Calculations on orthorhombic V₆AlSb (space group Amm2) with r2SCAN yield a field gradient Vzz (Al) of 0.58 ×10²¹ V/m², a field gradient's asymmetry (Al) of 0.24, a quadrupole coupling size (Al) of 2.07 MHz, a highest NQR line (Al) of 0.614 MHz, a field gradient Vzz (Sb) of 2.37 ×10²¹ V/m² and a field gradient's asymmetry (Sb) of 0.10. Calculations on orthorhombic SrAl₂O₄ (space group Ama2) with r2SCAN yield a theoretical band gap of 4.51 eV. Experiment gives SrAl2O4 (P21) an optical gap of 6.5 eV (onset of fundamental absorption in VUV spectra). Calculations on rhombohedral Sr₃Ag₂Al₇ (space group R3̄m) with r2SCAN yield a shear modulus of 41.4 GPa, a Young's modulus of 101 GPa, a Poisson ratio of 0.22, a density of 4.23 g/cm³, a hydrostatic bulk modulus of 61.3 GPa and a universal anisotropy index of 0.04. With r2SCAN, we obtain for ScCuZn (space group Amm2) an elastic constant (C11) of 198 GPa, an elastic constant (C12) of 58.2 GPa, an elastic constant (C13) of 63.0 GPa, an elastic constant (C22) of 183 GPa, an elastic constant (C23) of 69.0 GPa and an elastic constant (C33) of 177 GPa. With r2SCAN, we obtain for Sc8As3PTe4 (space group R-3m) a resistivity times mean free path along worst axis of 43.8 ×10⁻¹⁶ Ω m². Calculations on tetragonal LaFe₉Al₄ (space group I4/mcm) with r2SCAN yield a states at the Fermi level of 0.64 per eV per atom. With r2SCAN, we obtain for tetragonal Gd₂CoZnAs₂O₂ (space group P4̄m2) a distance to the next valence band of its spin of 0.27 eV. With r2SCAN, we obtain for monoclinic KCd₂P₃O₁₀ (space group P2₁/m) an electron mass (at 20° from c) of 0.44 m_e, an electron mass (at 20° from the normal to the bc plane) of 0.50 m_e and an electron mass (along b) of 0.54 m_e. Calculations on monoclinic Na₃Mg₂PaTe₆ (space group C2/m) with r2SCAN+rVV10 yield a band centre from the valence band top (filled shells, Te 5p) of -1.54 eV. With r2SCAN, we obtain for Mg2SbS (space group R-3m) a formation energy of -0.94 eV/atom. Calculations on Sr3MgAl (space group Cmcm) with r2SCAN yield a states at the Fermi level per eV per atom of its element (Sr 4d) of 0.62 and a states at the Fermi level per eV per atom of its element (Al 3p) of 0.94. Calculations on SrLaMg2Ni (space group P4/mmm) with r2SCAN yield a formation energy of -0.13 eV/atom. With r2SCAN, we obtain for tetragonal Sr₂MgPt₃Zn₄ (space group P4̄m2) a shear modulus of 23.8 GPa, a Young's modulus of 65.1 GPa, a Poisson ratio of 0.37, a density of 8.67 g/cm³, a hydrostatic bulk modulus of 80.2 GPa and a universal anisotropy index of 0.50. With r2SCAN+U, we obtain for orthorhombic CsVO(PO₄) (space group P2₁2₁2₁) a magnetic moment of 0.12 μB/atom. Calculations on orthorhombic Y₂ScRuGa₃Ge₂ (space group Amm2) with r2SCAN yield a nearest neighbours (Ru–Ga) of 2.59 Å, a nearest neighbours (Ga–Ge) of 2.67 Å, a nearest neighbours (Sc–Ru) of 2.69 Å and a nearest neighbours (Y–Ru) of 2.91 Å. With r2SCAN, we obtain for NZP-type CaHf₄(PO₄)₆ a mean Bader charge (Ca) of 1.71 e, a mean Bader charge (Hf) of 2.85 e, a mean Bader charge (P) of 3.92 e and a mean Bader charge (O) of -1.53 e.